With r2SCAN+rVV10, we obtain for Be1 F6 Ge2 (space group C2) a static dielectric constant κ of 10.2.
Calculations on sodium hexatitanate (space group C2/m) with DFT-HSE06 yield a static dielectric constant κ of 37.2.
With r2SCAN+rVV10, we obtain for B2 Be2 O6 Zn1 (space group P-1) a static dielectric constant κ of 9.8.
Calculations on Ca2 Pb1 Se4 Sn1 (space group Cmmm) with r2SCAN+rVV10 yield a static dielectric constant κ of 86.0.
With DFT-r2SCAN, we obtain for Ca2NiTiO6 (space group C2/m) a static dielectric constant κ of 49.5.
With r2SCAN+D4, we obtain for AgCO2 (space group C2/m) a static dielectric constant κ of 8.7.
With r2SCAN+rVV10, we obtain for Li1 S1 Se6 Si1 Y3 (space group P6$_3$) a static dielectric constant κ of 16.4.
With DFT-r2SCAN, we obtain for Mg1 P4 Sr1 Zn4 (space group P2$_1$/m) a static dielectric constant κ of 27.3.
Calculations on bismuth bromide (space group P2$_1$/c) with r2SCAN+D4 yield a static dielectric constant κ of 18.5.
Calculations on Cs1 I1 O6 Sb4 (space group P6/mmm) with r2SCAN+rVV10 yield a static dielectric constant κ of 9.2.
With r2SCAN+rVV10, we obtain for calcium chlorite (space group C2/m) a static dielectric constant κ of 7.3.
Calculations on Li2 Mg2 O6 Te1 (space group C2/m) with DFT-r2SCAN yield a static dielectric constant κ of 11.7.
With DFT-HSE06, we obtain for bismuth triborate (space group Pca2$_1$) a static dielectric constant κ of 19.9. In experiments on BiB3O6 (α, C2), the static permittivity is 13.8 (single crystal, 298 K, eps33 component, constant stress, impedance method).
With r2SCAN+rVV10, we obtain for Ba1 Mg2 S4 Sr1 (space group Cm) a static dielectric constant κ of 11.4.
With DFT-r2SCAN, we obtain for Li1 Mg1 O4 V1 (space group I2$_1$2$_1$2$_1$) a static dielectric constant κ of 8.0. When Li1 Mg1 O4 V1 (Cmcm) is measured, the static permittivity is 9.1 (microwave dielectric measurement).
With r2SCAN+rVV10, we obtain for LiBaP (space group P-6m2) a static dielectric constant κ of 20.4.
Calculations on Mg1 O4 Sb2 (space group P4$_2$/mbc) with DFT-r2SCAN yield a static dielectric constant κ of 9.1.
Calculations on Be1 Cl1 N3 (space group Pnma) with r2SCAN+rVV10 yield a static dielectric constant κ of 4.5.
With r2SCAN+rVV10, we obtain for F5 Li1 Si1 (space group C2/c) a static dielectric constant κ of 6.6.
Calculations on BAsO3 (space group P213) with DFT-r2SCAN yield a static dielectric constant κ of 3.1.
Calculations on α-lithium amide (space group I-4) with DFT-r2SCAN yield a static dielectric constant κ of 6.2.
Calculations on BBO (space group C2/c) with DFT-r2SCAN yield a static dielectric constant κ of 6.7. Measurements on BaB2O4 (R3c) find a static permittivity of 6.7 (single crystal, in the basal plane, low frequency).
With r2SCAN+rVV10, we obtain for Al1 Se2 Tl1 (space group I4/mcm) a static dielectric constant κ of 28.4.
With r2SCAN+rVV10, we obtain for Cl2 Cs1 I3 (space group Amm2) a static dielectric constant κ of 8.2.
Calculations on CuScO2 (space group P2/c) with DFT-r2SCAN yield a static dielectric constant κ of 13.6.
With r2SCAN+rVV10, we obtain for As1 P1 Pd1 (space group Cc) a static dielectric constant κ of 21.7.
Calculations on Li2 O13 Si6 (space group Ccc2) with r2SCAN+rVV10 yield a static dielectric constant κ of 4.5.
With DFT-r2SCAN, we obtain for chalcopyrite copper aluminum disulfide (space group I-42d) a static dielectric constant κ of 7.9. Measurements on CuAlS2 (I-42d) find a static permittivity of 7.
Calculations on bismuth arsenate (space group P2$_1$/m) with r2SCAN+D4 yield a static dielectric constant κ of 22.0.
Calculations on BiPaO4 (space group I41/amd) with DFT-PBEsol yield a static dielectric constant κ of 41.6.
With DFT-r2SCAN, we obtain for K2ScReO6 (space group P4mm) a static dielectric constant κ of 22.1.
Calculations on As1 Pd1 Sc1 (space group F-43m) with r2SCAN+rVV10 yield a static dielectric constant κ of 19.4.